DFT results

## KBiRu2O6 (space group P4/mmm)
DFT (PBE) results
calculated bandgap energy: 0.00 eV

## tetragonal MgTaNbO6 (space group P-42_1m, tetragonal), -1.2% (001) biaxial strain
PBE0@PBE results
calculated bandgap energy: 5.13 eV

## hexagonal AlB5As6 (space group P-6m2, hexagonal)
HSEsol results
calculated bandgap energy: 0.00 eV

## rhombohedral CdSnF6 (space group R-3, rhombohedral)
r2SCAN meta-GGA results
calculated bandgap energy: 4.62 eV

## tetragonal LaZnPO (space group P4/nmm, tetragonal), -1% (100) biaxial strain
DFT (PBE) results
calculated bandgap energy: 0.54 eV
experimental value: unstrained LaZnPO (P4/nmm): band gap = 1.5 eV (approximate)

## monoclinic AlScTa2O8 (space group P2, monoclinic), 12 GPa
PBE0 results
calculated bandgap energy: 6.22 eV

## Rb2NiTe2 (space group Immm), -2% uniaxial strain along [010]
PBE0 results
calculated bandgap energy: 1.86 eV

## tetragonal Pb2GeSiO8 (space group P-4m2, tetragonal)
HSE06@PBE results
calculated bandgap energy: 2.41 eV

## tetragonal PbZnO2 (space group P4/nmm, tetragonal), +2% (001) biaxial strain
DFT-LDA results
calculated bandgap energy: 0.32 eV

## InGaO3 II, 3 GPa
HSE06@PBE results
calculated bandgap energy: 3.27 eV
experimental value: InGaO3 (β-Ga2O3 type, C2/m) at ambient pressure: band gap = 3.3 eV (approximate)

## HfTiS2Se2, sheet, +1% uniaxial strain along a shortest lattice vector
PW91 results
calculated bandgap energy: 0.21 eV

## tetragonal iron mononitride (space group I4/mmm, tetragonal)
DFT (PBE) results
calculated bandgap energy: 0.00 eV

## zinc-blende gallium phosphide
PBE0 results
calculated bandgap energy: 3.02 eV
experimental value: band gap = 2.26 eV (zinc blende, indirect)

## hexagonal gallium nitride (space group P-6m2, hexagonal)
GW (G0W0@PBE) results
calculated bandgap energy: 2.23 eV
experimental value: GaN (hexagonal): band gap = 3.4 eV (298 K, direct, approximate)

## orthorhombic bismuth trifluoride (space group Pnma, orthorhombic), +2% (001) biaxial strain
LDA (VWN) results
calculated bandgap energy: 5.05 eV

## HfSnSi2O8 (space group Pm), +2% biaxial strain in the (001) plane
r2SCAN meta-GGA results
calculated bandgap energy: 3.01 eV

## Ba4InNbO8 (space group C2/m), +3% biaxial strain in the (100) plane, other dimensions held
DFT (PBE) results
calculated bandgap energy: 2.63 eV

## rhombohedral ordered Mg0.5Zn0.5O (space group R-3m, rhombohedral)
PBE0 results
calculated bandgap energy: 4.84 eV
experimental value: Mg0.5Zn0.5O (alloy): band gap = 4.5 eV (film, metastable solid solution)

## orthorhombic ordered Si0.5Ge0.5 (space group Pmm2, orthorhombic)
GFN1-xTB (tight binding) results
calculated bandgap energy: 0.15 eV
experimental value: Si0.5Ge0.5 (alloy, amorphous): optical gap = 1.43 eV (film, hydrogenated a-Si,Ge:H, about 50 at.% Ge, magnetron sputtered, Tauc plot)

## trigonal InAlCO (space group P3m1, trigonal), +2.4% biaxial strain in (0001), no Poisson relaxation
PBE+D3 results
calculated bandgap energy: 0.00 eV

## orthorhombic In2AlGaP3As (space group Pmm2, orthorhombic)
GW (G0W0@PBE) results
calculated bandgap energy: 1.44 eV

## trigonal Cd2MgSeTe2 (space group P3m1, trigonal)
DFT-LDA results
calculated bandgap energy: 0.26 eV

## orthorhombic Pb3HfZr2O9 (space group Cmmm, orthorhombic)
PBE0 results
calculated bandgap energy: 4.22 eV

## trigonal AlBNP (space group P3m1, trigonal), -3% (0001) biaxial strain
GW (G0W0@PBEsol) results
calculated bandgap energy: 1.50 eV

## MgZrF6 (space group Fm-3m), at 10 GPa
DFT (PBE) results
calculated bandgap energy: 7.14 eV

## α-lithium oxide, -0.8% (111) biaxial strain
GW (G0W0@PBE) results
calculated bandgap energy: 7.31 eV
experimental value: unstrained Li2O (Fm-3m): band gap = 8.0 eV (single crystal)

## tetragonal CaBe2Ge2 (space group P4/nmm, tetragonal)
PBEsol+D3 results
calculated bandgap energy: 0.00 eV

## cubic perovskite lead zirconate
r2SCAN meta-GGA results
calculated bandgap energy: 2.84 eV

## monoclinic TiSn3S4Se4 (space group C2/m, monoclinic)
r2SCAN+rVV10 results
calculated bandgap energy: 0.26 eV

## tetradymite-type Sb2SeTe2
HSEsol results
remark: doubtful: the step to a band edge, which was taken from another method's bands, may not hold here
calculated bandgap energy: 0.00 eV
experimental value: band gap = 0.34 eV (296 K, optical transmission)

## IrCu6Al (space group R-3m)
r2SCAN meta-GGA results
calculated bandgap energy: 0.00 eV

## scheelite-type CaZnF4
HSE06@PBE results
calculated bandgap energy: 7.46 eV